DFT results

compound & space group & case & lab value & theory & volume [A^3/atom] \\
\hline
SnSi4C5 & I-4, no. 82 & - & - & DFT (PBE) & 11.5 \\
ReVS4 & P-6m2 & - & - & PBE+D3(BJ) & 16.2 \\
InSb (indium antimonide) & - & - & volume 34.12 Å³/atom (diffraction) & PET-MAD-S 1.6+D3(BJ) (machine-learned potential) & 34.4 \\
monoclinic zirconia & - & - & volume 11.74 Å³/atom (diffraction) & r2SCAN meta-GGA & 11.8 \\
chalcopyrite lithium aluminum telluride & - & - & - & DFT (PBEsol) & 29.5 \\
La2FeNiO6 & P21/c, no. 14 & - & - & PBE+U & 12.2 \\
SbCrNbO6 & P321 & - & - & PBE+U & 12.4 \\
CdHg3S2Se2 & P3m1 & at 8 GPa & - & RPBE & 26.2 \\
bcc aluminum & - & - & Al (Fm-3m): volume 16.60 Å³/atom (diffraction) & MACE-MPA-0 (machine-learned potential) & 16.8 \\
NdMo6Te8 & R-3, no. 148 & - & - & DFT (PBEsol) & 24.0 \\
Sc2AsPO8 & I-4m2, no. 119 & +2% uniaxial strain along [100] & - & DFT (PBE) & 11.6 \\
InGa2AlO6 & Cm, no. 8 & - & - & PBEsol+D3(BJ) & 11.1 \\
WS2 (tungsten disulfide) & P63/mmc, no. 194 & - & volume 17.68 Å³/atom (diffraction) & PET-OMat-S+D3(BJ) (machine-learned potential) & 17.6 \\
In2Ga2SeTe3 & Fmm2, no. 42 & at 3 GPa & - & LAK & 29.7 \\
CoCuAl3 & P3m1 & - & - & EAM (force field) & 15.7 \\
PdPtNi6Si8 & Pm, no. 6 & - & - & DFT (PBEsol) & 12.6 \\